Computed values

Task: estimate the hybrid DFT (HSE06) result for Cd2Sn2SbP3 in C2.
Answer: calculated direct gap Eg^dir 0.80 eV

Q: What does hybrid DFT (HSE06) give for Mo2Te3Se in P-6m2?
A: The calculated direct gap Eg^dir is 0.52 eV and the calculated electronic band gap Eg with SOC included is 0.38 eV.

Task: estimate the DFT (r2SCAN) result for Li4As2O7 in P-1.
Answer: calculated direct gap Eg^dir 4.77 eV

Task: estimate the hybrid DFT (HSE06) result for spinel MgCr2S4.
Answer: calculated direct gap Eg^dir 2.87 eV

Q: What does hybrid DFT (HSE06) give for Ba2GeSb2 in P21/c?
A: The calculated direct gap Eg^dir is 0.92 eV.

Q: What does HSEsol give for Sr8Pa3IrF44 in P1?
A: The calculated direct gap Eg^dir is 2.15 eV, the density is 4.66 g/cm^3 and the energy above the lowest-energy combination of other phases is 87 meV per atom.

Q: What does hybrid DFT (HSE06) give for Cs2Ga2As2O in C2/m?
A: The calculated direct gap Eg^dir is 1.80 eV and the calculated electronic band gap Eg with SOC included is 1.65 eV.

Q: What does hybrid DFT (HSE06) give for SrGeTeO6 in P312?
A: The calculated direct gap Eg^dir is 5.43 eV, the calculated electronic band gap Eg with SOC included is 5.25 eV, the density is 5.25 g/cm^3 and the energy above the lowest-energy combination of other phases is -64 meV per atom.

Task: estimate the hybrid DFT (HSE06) result for γ-Ti3O5.
Answer: calculated direct gap Eg^dir 0.81 eV
Measurements on Ti3O5 (C2/m) find a band gap of 0.14 eV.

Q: What does hybrid DFT (HSE06) give for Ba2Nd2Fe4O11 in Cmmm (remark: 4f levels left out)?
A: The calculated direct gap Eg^dir is 3.69 eV.

Task: estimate the hybrid DFT (HSE06) result for Si2Se in Cmcm.
Answer: calculated direct gap Eg^dir 0.51 eV

Task: estimate the hybrid DFT (HSE06) result for CsUBr6 in R-3.
Answer: calculated direct gap Eg^dir 2.94 eV and calculated electronic band gap Eg with SOC included 2.69 eV

Task: estimate the hybrid DFT (HSE06) result for MgZnS2 in Pna21.
Answer: calculated direct gap Eg^dir 4.03 eV

Q: What does hybrid DFT (HSE06) give for Ga2VO4 in P4122?
A: The calculated direct gap Eg^dir is 1.20 eV, the density is 5.81 g/cm^3 and the energy above the lowest-energy combination of other phases is 45 meV per atom.

Q: What does r2SCANh give for ScMoO4 in P-1?
A: The calculated direct gap Eg^dir is 1.77 eV, the density is 4.99 g/cm^3 and the energy above the lowest-energy combination of other phases is 51 meV per atom.

Q: What does hybrid DFT (HSE06) give for clinopyroxene NaScGe2O6?
A: The calculated direct gap Eg^dir is 5.65 eV and the calculated electronic band gap Eg with SOC included is 5.57 eV.

Q: What does hybrid DFT (HSE06) give for Rb2NiO2 in I4/mmm?
A: The calculated direct gap Eg^dir is 4.07 eV and the calculated electronic band gap Eg with SOC included is 4.05 eV.

Task: estimate the hybrid DFT (HSE06) result for SrMgO2 in Pnma.
Answer: calculated direct gap Eg^dir 5.25 eV and calculated electronic band gap Eg with SOC included 5.24 eV

Task: estimate the hybrid DFT (HSE06) result for Cd3Se2S in Cc.
Answer: calculated direct gap Eg^dir 1.64 eV, calculated electronic band gap Eg with SOC included 1.54 eV, density 5.26 g/cm^3 and energy above the lowest-energy combination of other phases 4 meV per atom

Q: What does hybrid DFT (HSE06) give for Rb4SiS4 in P42/nmc?
A: The calculated direct gap Eg^dir is 3.85 eV and the calculated electronic band gap Eg with SOC included is 3.83 eV.

Q: What does hybrid DFT (HSE06) give for Cs2Bi4Se7 in P21/m?
A: The calculated direct gap Eg^dir is 1.29 eV and the calculated electronic band gap Eg with SOC included is 0.73 eV.

Q: What does hybrid DFT (HSE06) give for pseudocubic CdIn2Se4?
A: The calculated direct gap Eg^dir is 1.82 eV and the calculated electronic band gap Eg with SOC included is 1.69 eV.
In experiments on it, the smallest direct gap is 1.72 eV (photocurrent spectral response in a photoelectrochemical cell) and the band gap is 1.55 eV (α, indirect, photoconductivity).

Task: estimate the hybrid DFT (HSE06) result for Li3TlCl6 in C2/m.
Answer: calculated direct gap Eg^dir 3.71 eV

Task: estimate the hybrid DFT (HSE06) result for LuInO3 in Ibca.
Answer: calculated direct gap Eg^dir 3.60 eV and calculated electronic band gap Eg with SOC included 3.59 eV

Task: estimate the hybrid DFT (HSE06) result for Cu2S in P43212.
Answer: calculated direct gap Eg^dir 1.89 eV
Measurements on Cu2S (monoclinic low chalcocite, P21/c) find a smallest direct gap of 1.28 eV (nanostructure, film, UV-visible reflectance).

Q: What does HSE06+D3 give for Cu2CdSnTeSe3 in Cm?
A: The calculated direct gap Eg^dir is 0.75 eV, the calculated electronic band gap Eg with SOC included is 0.65 eV, the density is 6.03 g/cm^3 and the energy above the lowest-energy combination of other phases is 10 meV per atom.

Task: estimate the hybrid DFT (HSE06) result for Mg3Nb6O11 in P-3m1.
Answer: calculated direct gap Eg^dir 1.71 eV, calculated electronic band gap Eg with SOC included 1.18 eV, density 5.72 g/cm^3 and energy above the lowest-energy combination of other phases -24 meV per atom

Q: What does r2SCAN+U give for Fe4O5 in Cmcm?
A: The calculated direct gap Eg^dir is 0.96 eV.

Q: What does hybrid DFT (HSE06) give for Al2Se3 in Cc?
A: The calculated direct gap Eg^dir is 2.95 eV.
In experiments on it, the band gap is 3.1 eV (α, monoclinic).

Task: estimate the r2SCANh result for Ga2SiTe in I-42d.
Answer: calculated direct gap Eg^dir 1.66 eV, density 4.77 g/cm^3 and energy above the lowest-energy combination of other phases 22 meV per atom

Task: estimate the hybrid DFT (HSE06) result for CaTaO2N in Pmc21.
Answer: calculated direct gap Eg^dir 2.67 eV and calculated electronic band gap Eg with SOC included 2.58 eV
As measured, CaTaO2N (alloy, Pnma) has a band gap of 2.44 eV. As measured, CaTaO2N (perovskite, Pnma) has a band gap of 2.4 eV.

Q: What does hybrid DFT (HSE06) give for monoclinic ZnAs2?
A: The calculated direct gap Eg^dir is 0.92 eV and the calculated electronic band gap Eg with SOC included is 0.90 eV.
In the lab, ZnAs2 (P21/c) shows a band gap of 1.05 eV (monoclinic, exciton optical spectroscopy).